First-principles data

Formula  Symmetry  System  Functional  Remark  Result  measured
Si₅C₃Ge₂  Cm  neutral Ge-on-Si antisite defect (site 1 of 5), 30 atoms/cell  r2SCAN+rVV10  -  DOS within ~0.4 eV of EF 0.157 states/eV per atom  -
BiSbSeTe₂  C2/m  sheet, 1 layer thick  PET-OMat-S+D3(BJ) (machine-learned potential)  -  formation energy per atom -0.18 eV atom⁻¹  -
Co3NiSi4  R3  Cu substituting for Ni, 1 in 4  GGA-PBEsol  -  DOS within ~0.4 eV of EF 0.359 states/eV per atom  -
GeSb₂Te₄ (GST-124)  R3m  sheet, 1 layer thick  DFT-LDA  doubtful  electron affinity χ 4.49 eV  -
CuIr  P4/mmm  -  GGA-PBE  -  calculated bandgap energy 0.00 eV  -
MoNiSi  F-43m  (110) surface, 9.9 Å film  GGA-PBE  -  DOS within ~0.2 eV of EF 1.087 states/eV per atom; spin polarization P close to the Fermi level 43.78 %; maximum spin magnetic moment on a single atom 0.887 μB  -
InGaSb₂  P3m1  -  GGA-PBE  doubtful: it includes the strain energy of another functional's geometry  formation energy per atom -0.11 eV atom⁻¹  -
Al₂O₃ (aluminum(III) oxide)  R3m  neutral missing O atom (site 1 of 3), O-rich limit, 35-atom supercell  GGA-PBEsol  -  formation energy 5.73 eV  -
Mg5ZnO6  Cmmm  (010) surface, 6.3 Å film  DFT-LDA  doubtful: it includes the strain energy of another functional's geometry  γ_surf 1.30 J m-2  -
WMoSSe₃  Cm  sheet, 1 layer thick  r2SCAN+D3(BJ)  doubtful  electron affinity χ 3.78 eV  -
(11-20)-oriented SnGeSi surface  P3m1  film thickness: 6.2 Å, termination: H  r²SCAN  -  calculated lowest direct bandgap 1.642 eV  -
RbC8  P6/mmm  N substituting for C (site 2 of 2), 12.5% N  GGA-PBEsol  -  DOS within ~0.4 eV of EF 0.219 states/eV per atom  -
Nb₂O₅ (diniobium pentoxide)  P2₁/m  sheet, 1 layer thick  PBE+D3(BJ)  doubtful  mh* (harmonic average over directions) 1.597 m_e  -
half-Heusler ZrCoBi  -  -  r²SCAN  -  a 6.185 Å  a = 6.174 Å (polycrystal, X-ray diffraction)
SnPtS₃Se  P3m1  As atom occupying a Se lattice site, ε_biaxial = -0.8%, strain plane (0001) in the ordered-cell basis, doping level 1/4  PBE+D3(BJ)  -  a 3.618 Å; lattice parameter c 11.22 Å; average distance from the dopant site to its 3 nearest neighbors 2.709 Å; relative variation of the volume per atom 0.787 %  -
(001)-oriented Al₄GeO₈ surface  C2/m  22.7 Å thick film  rigid-ion Morse (force field)  -  γ_surf 2.42 J m-2  -